We ran PBE+D3(BJ) on neutral antisite sulfur on the selenium sublattice (site 2 of 3) in monoclinic In₂SeS in Cm (supercell size: 36 atoms) and found that its computed widest gap near the Fermi level is 0.518 eV and its computed gap between filled and empty levels is 0.518 eV.

We ran r²SCAN on a neutral Ba vacancy (site 1 of 2) in Ba3MgNb2O9 in P-3m1 (30-atom cell, from the pure elements) and found that its formation energy is 10.02 eV.

We ran r²SCAN on monoclinic GaAlP₂ in Pm (remark: doubtful: it includes the strain energy of another functional's geometry) and found that its formation energy is -0.63 eV per atom.

We ran PBEsol on P substituting for N (next to 3 Hf and 3 Nb) in Hf2Zr2NbN5 in R3m (1 in 20) and found that its density of states within about 0.4 eV of the Fermi level is 0.316 states/eV per atom.

When hexagonal Pt₃Pd₃Si₂Ge in P6̄ is calculated with PET-OMat-S (machine-learned potential), the formation energy is -0.65 eV per atom.

We ran LDA on phosphorus substituting for carbon (next to 4 Mo) in trigonal MoSiC₂ in P3m1 (substitution level 1/16) and found that its substitution energy is -0.31 eV.

We ran PBE+D3(BJ) on a neutral copper-site vacancy (site 1 of 2) in tetragonal Cu₂GaAlS₄ in I4̄ (32-atom supercell at +2.25% (001) epitaxial strain) and found that its computed widest gap near the Fermi level is 1.247 eV and its computed gap between filled and empty levels is 0.000 eV.

When N substituting for O (site 3 of 3) in HfSn3O8 in C2/m (1 in 16) is calculated with mBJ, the net spin moment of the cell is 1 μB and the largest spin moment on one atom is 0.636 μB.

We ran PBEsol on bismuth substituting for tungsten in cubic KRbWCl₆ in F4̄3m (substitution level 1/4) and found that its lattice constant a is 9.964 Å, its mean distance from the doped site to its 6 nearest neighbours is 2.682 Å and its change in volume per atom is 6.276 %.

We ran PET-MAD-S 1.6 (machine-learned potential) on cubic Fe in Fm3̄m and found that its volume is 9.8 Å³ per atom. Measurements on Fe (Fm-3m) find a volume of 11.58 Å³/atom (diffraction).

When rhenium substituting for molybdenum in orthorhombic MoFe₂B₄ in Immm (substitution level 1/5) is calculated with MACE-MPA-0 (machine-learned potential), the substitution energy is 1.36 eV.

When the (11-20) surface of CoNiCu in P3m1 (4.9 Å film) is calculated with PBEsol, the density of states within about 0.2 eV of the Fermi level is 1.142 states/eV per atom, the spin polarisation near the Fermi level is -68.37 % and the largest spin moment on one atom is 1.916 μB.